Nb (Im-3m), at 6 GPa
functional: vdW-DF-cx
electronic DOS in a window of about ±0.2 eV centered on the Fermi energy: 1.493 states/eV per atom
mean carrier speed at the Fermi energy: 5.748 10⁵ m/s

Li2BrCl (P4/mmm)
functional: DFT (PBEsol)
V/N: 18 Å³/atom

Nb2GaC MAX phase (P63/mmc)
functional: DFT (PBEsol)
basal-plane resistivity due to electron-phonon scattering at 300 K: 16.80 micro-ohm cm
ρ$_{ph}$(300 K) along c: 42.25 micro-ohm cm
EPC constant λ: 0.385
electronic mean free path at T = 300 K: 6.779 nm

tetragonal Al$_2$BGaN$_4$ (I$\bar{4}$2m)
functional: PET-MAD-S 1.6+D3(BJ) (machine-learned potential)
remark: without LO-TO splitting
ω$_{max}$(Γ): 806 cm^-1

Al3P2N (P3m1)
functional: DFT (PBE)
V/N: 17 Å³/atom

rhombohedral AlBP$_2$ (R3m), under biaxial strain of -1% in the (11$\bar{2}$0) plane
functional: PBE0@PBE
calculated energy gap: 1.7 eV

ScGaPAs (R3m)
functional: r2SCAN+rVV10
remark: doubtful: it includes the strain energy of another functional's geometry
heat of formation: -0.7 eV atom⁻¹

löllingite-type ruthenium diarsenide
functional: DFT (PBEsol)
calculated energy gap: 0.4 eV
measured: optical gap 0.8 eV (300 K, direct, approximate)

rhombohedral BaTiO3 (R3m)
functional: PET-OMAD-S (machine-learned potential)
V/N: 13 Å³/atom
measured: volume 12.84 Å³/atom (diffraction)

trigonal niobium subcarbide (Nb$_2$C) (P$\bar{3}$m1)
functional: DFT (PBEsol)
ρλ perpendicular to the c-axis: 19.44 10⁻¹⁶ Ω m²
out-of-plane (c-axis) ρλ product: 19.56 10⁻¹⁶ Ω m²

tetragonal BiLa$_2$ (I4/mmm)
functional: r2SCAN meta-GGA
heat of formation: -0.9 eV atom⁻¹

Na3As-type sodium phosphide
functional: r2SCAN+rVV10
V/N: 23 Å³/atom
measured: volume 23.32 Å³/atom (165 K, diffraction)

3R-copper gallium oxide
functional: GW (G0W0 from PBE)
calculated E$_g$ (direct): 3.049 eV
measured: CuGaO2 (Pna21): band gap 1.47 eV (powder, diffuse reflectance absorption edge)

tetragonal AlBSb$_2$ (P$\bar{4}$m2)
functional: PET-OMat-S (machine-learned potential)
V/N: 24 Å³/atom

monoclinic Cu$_3$GaO$_6$Sc$_2$ (C2/m)
functional: PET-OMAD-S (machine-learned potential)
transverse sound velocity v$_t$ of the polycrystalline aggregate: 3.103 km/s
θ$_D$^el: 453.5 K

orthorhombic C$_3$Ta$_2$Zr (Immm)
functional: DFT (PBEsol)
remark: without LO-TO splitting
ω$_{max}$(Γ): 642 cm^-1

L21 AlNbRu$_2$, 12 GPa
functional: r2SCAN meta-GGA
V/N: 14 Å³/atom
measured: AlNbRu2 (Fm-3m) at ambient pressure: volume 14.43 Å³/atom (diffraction)

tetragonal rubidium (Rb) (I4/mmm)
functional: DFT (PBEsol)
density: 1.647 g/cc
mean nearest-neighbor separation: 4.821 Å
a: 5.641 Å
cell parameter along the c axis: 5.417 Å
minimum distance from Rb to any other atom: 4.821 Å
measured: Rb (Im-3m): density 1.52 g/cm³ (293 K)

cubic boron nitride, uniaxial strain ε = -1% along [110]
functional: PBE+D3(BJ)
V/N: 6 Å³/atom
measured: unstrained BN (F-43m): volume 5.91 Å³/atom (diffraction)

Al2TaRu3 (P4/mmm)
functional: r2SCAN meta-GGA
V/N: 14 Å³/atom

tetragonal C$_2$SiTi (P$\bar{4}$m2), under biaxial strain of +2% in the (110) plane
functional: DFT (PBEsol)
remark: doubtful: the gap is so narrow that the bands may be inverted
electron effective mass: 0.47 m_e

PdTe2 (P-3m1), +1.6% biaxial strain in the (0001) plane, other dimensions held
functional: SevenNet-0 (machine-learned potential)
lowest zone-centre optic mode frequency (negative when imaginary): 54.35 cm^-1

trigonal AlBaGeH (P3m1), under biaxial strain of +1% in the (0001) plane
functional: DFT (PBEsol)
V/N: 21 Å³/atom
measured: unstrained AlBaGeH (P3m1): volume 21.32 Å³/atom (300 K, diffraction)

orthorhombic ordered Hf$_{0.25}$Ti$_{0.75}$N (Cmmm)
functional: r2SCAN meta-GGA
electronic DOS in a window of about ±0.2 eV centered on the Fermi energy: 0.424 states/eV per atom

tetragonal rutile stannic oxide, 6 GPa
functional: HSE06 hybrid DFT
calculated E$_g$ (direct): 2.981 eV
measured: SnO2 (P42/mnm) at ambient pressure: band gap 3.6 eV (bulk)

orthorhombic ordered Mo$_{0.5}$W$_{0.5}$C (Pmm2), superlattice, 1/1 stacking
functional: PET-OMat-S (machine-learned potential)
V/N: 10 Å³/atom

cubic ordered Na$_{1.75}$Li$_{0.25}$Se (P$\bar{4}$3m)
functional: DFT (PBEsol)
density: 2.686 g/cc
mean nearest-neighbor separation: 2.868 Å
a: 6.688 Å
average nearest-neighbor distance around Li (CN = 4): 2.812 Å
average nearest-neighbor distance around Na (CN = 4): 2.909 Å

magnesia (MgO), uniaxial strain ε = -1.6% along [001]
functional: DFT (PBEsol)
V/N: 9 Å³/atom
measured: unstrained MgO (Fm-3m): volume 9.35 Å³/atom (300 K, diffraction)

MgHgS2 (P-4m2)
functional: PET-MAD-S 1.6 (machine-learned potential)
elastic stiffness coefficient c$_{44}$: 25.09 GPa
Hill-averaged Poisson ratio: 0.366
aggregate compressional wave velocity V$_P$: 3.995 km/s
transverse sound velocity v$_t$ of the polycrystalline aggregate: 1.834 km/s
θ$_D$^el: 212.3 K

tetragonal AlNaSi (P4/nmm)
functional: PET-OMAD-S (machine-learned potential)
elastic stiffness coefficient c$_{44}$: 20.11 GPa
Hill-averaged Poisson ratio: 0.264
aggregate compressional wave velocity V$_P$: 5.654 km/s
transverse sound velocity v$_t$ of the polycrystalline aggregate: 3.202 km/s
θ$_D$^el: 387.1 K
measured: Debye temperature 385 K (tetragonal anti-PbFCl type, calorimetric, low-temperature heat capacity)

tetragonal GaN$_2$Y (P$\bar{4}$m2)
functional: PET-OMAD-S (machine-learned potential)
G$_H$: 30.08 GPa
VRH-averaged elastic modulus E: 84.05 GPa
elastic stiffness coefficient c$_{11}$: 240.6 GPa
elastic stiffness coefficient c$_{12}$: 70.75 GPa
elastic stiffness coefficient c$_{13}$: 106.5 GPa
elastic stiffness coefficient c$_{33}$: 177.7 GPa

A15 CoV$_3$
functional: SevenNet-0 (machine-learned potential)
heat of formation: -0.2 eV atom⁻¹